DFT results

Q: What does DFT-r2SCAN give for CrVW3N5 (#160) (remark: not the ground state)?
A: The V/N is 9.7 A^3/atom.

Experiment gives TiCr2 (P63/mmc) at ambient pressure a volume of 14.05 Å³/atom (diffraction).
Task: estimate the r2SCAN-L result for TiCr2 (Fd-3m) (at 12 GPa).
Answer: V/N 12.5 A^3/atom

Task: estimate the rVV10 result for FeBr4 (I-42m).
Answer: V/N 29.8 A^3/atom

Q: What does r2SCAN+D3(BJ) give for GaB3N4 (#44) (at 8 GPa)?
A: The electron effective mass m* is 0.40 m₀.

Q: What does rev-vdW-DF2 give for ordered Hf0.2Ti0.8S2 (#164) (-1.5% biaxial strain in the (0001) plane)?
A: The near-Fermi-level density of states (DOS, window half-width ≈ 0.4 eV) is 0.221 states/eV per atom, the strain-induced change in total energy is 4.561 meV/atom and the mean in-plane stress (negative in compression) is -2.450 GPa.

Task: estimate the MEAM (force field) result for Ni5Mn (#65).
Answer: Hill shear modulus 78.49 GPa, VRH Young's modulus 205.7 GPa, ν (Hill average) 0.310, aggregate compressional wave velocity VP 5.752 km/s, speed of sound (shear waves, polycrystal) 3.015 km/s and ΘD (elastic) 449.2 K

Q: What does BEEF-vdW give for Zn4Se3 (#166)?
A: The near-Fermi-level density of states (DOS, window half-width ≈ 0.2 eV) is 0.391 states/eV per atom.

Task: estimate the DFT-PBEsol result for Al2Ga2Sb3As (P3m1).
Answer: Hill shear modulus 30.78 GPa, VRH Young's modulus 78.07 GPa, C11 100.9 GPa, C12 37.96 GPa, C13 27.11 GPa and C33 118.7 GPa